Computed values

We ran LDA on neutral C at an interstitial site in Ti10PdSb5 [C2] (32-atom cell, from the pure elements) (remark: doubtful: it includes the strain energy of another functional's geometry) and found that its formation energy is 0.73 eV. We ran MACE-MPA-0 (machine-learned potential) on a substitutional In impurity at the Ga site in Zr3Ru4Ga [R-3m] (1 in 4) and found that its substitution energy is 0.56 eV. We ran PET-OMAD-S (machine-learned potential) on IrPb [Cmcm] and found that its volume is 20.8 Å³ per atom. As measured, IrPb (P63/mmc) has a volume of 19.21 Å³/atom (diffraction). We ran PBEsol on the (11-20) surface of Au2SnSb [R-3m] (6.1 Å film) and found that its density of states within about 0.2 eV of the Fermi level is 0.530 states/eV per atom. When Hf5Se9Te [P3m1] is calculated with rVV10, the density of states within about 0.4 eV of the Fermi level is 0.197 states/eV per atom. We ran r2SCAN on a (110)-oriented surface of Y3Ru2Au [P4/mmm] (12.0 Å film) and found that its surface energy is 1.48 J/m². When a neutral Y vacancy (next to 3 C) in Y6C2N [C2/m] (36-atom cell) is calculated with optPBE-vdW (remark: doubtful: the average over energy may be far from the value at the Fermi level itself, and can even change the other way), the density of states within about 0.4 eV of the Fermi level is 0.794 states/eV per atom. We ran PBEsol on a (110)-oriented surface of Heusler Co2MnGa [Fm-3m] (4.0 Å film) and found that its surface energy is 2.42 J/m². When a substitutional Pd impurity at the vanadium site in tetragonal lanthanum orthovanadate (1 in 6) is calculated with WC, the net spin moment of the cell is 1 μB and the largest spin moment on one atom is 0.367 μB. We ran PBEsol on a (110)-oriented surface of Au8Ga2Sb [C2/m] (3.7 Å film) and found that its density of states within about 0.2 eV of the Fermi level is 0.331 states/eV per atom. When BaNi2Ge [P63/mmc] is calculated with HSE06 (remark: doubtful: it includes the strain energy of another functional's geometry), the formation energy is -0.38 eV per atom. When a neutral Mg vacancy (site 1 of 2) in Mg3Pd12Ag [P4/mmm] (32-atom cell) is calculated with r2SCAN, the density of states within about 0.4 eV of the Fermi level is 0.862 states/eV per atom. When Sc5Sb4Te [I4/m] is calculated with PBEsol, the formation energy is -1.04 eV per atom. We ran r2SCAN on CuClI [P-1] and found that its volume is 27.6 Å³ per atom. When a (11-20)-oriented surface of CoNiCu2 [P-6m2] (3.7 Å film) is calculated with r2SCAN, the computed band gap is 0.00 eV. When the neutral C self-interstitial in V5Al2C3 [R-3m] (40-atom cell, from the pure elements) is calculated with PET-OMat-S (machine-learned potential), the formation energy is 1.71 eV. When a (110)-oriented surface of GaAlSb2 [Pca2_1] (10.6 Å film) is calculated with HSEsol, the computed smallest direct gap is 0.677 eV. When a substitutional Ag impurity at the Pd site in Mg4Pd3 [R-3] (1 in 12) is calculated with r2SCAN+rVV10+SOC (remark: doubtful), the density of states within about 0.4 eV of the Fermi level is 0.359 states/eV per atom. We ran r2SCAN on a neutral Ta-on-W antisite in Zr2TaWC4 [P2/m] (32-atom cell) and found that its mean outward shift of the defect site's first shell of neighbours is 0.009 Å and its largest shift of a host atom is 0.019 Å. We ran PBEsol on PdPt3Te5Se3 [R3] and found that its formation energy is -0.28 eV per atom. When a neutral Ba vacancy in Ba4SrB3N6 [Im-3m] (28-atom cell, from the pure elements) is calculated with HSE06 (remark: doubtful: it includes the strain energy of another functional's geometry), the formation energy is -0.97 eV. We ran r2SCAN-L on a neutral Cu vacancy (site 1 of 2) in Cu3AlTe4 [I-42m] (32-atom cell, from the pure elements) (remark: doubtful: it includes the strain energy of another functional's geometry) and found that its formation energy is 0.82 eV. We ran r2SCAN+rVV10 on a substitutional Cd impurity at the Sc site in orthorhombic perovskite scandium orthoaluminate (1 in 8) and found that its substitution energy is 8.49 eV. When Na2LaYTeS3 [Pm] is calculated with PBEsol, the shear modulus (Hill average) is 23.14 GPa, the Young's modulus (Hill average) is 57.94 GPa, the highest zone-centre vibration of the computed cell is 248.9 cm⁻¹, the energy of mixing from Na2LaYS4 and Na2LaYTe4 in the P2/m structure is 37.39 meV/atom, the Poisson's ratio (Hill average) is 0.252 and the longitudinal speed of sound in a polycrystal is 4.164 km/s.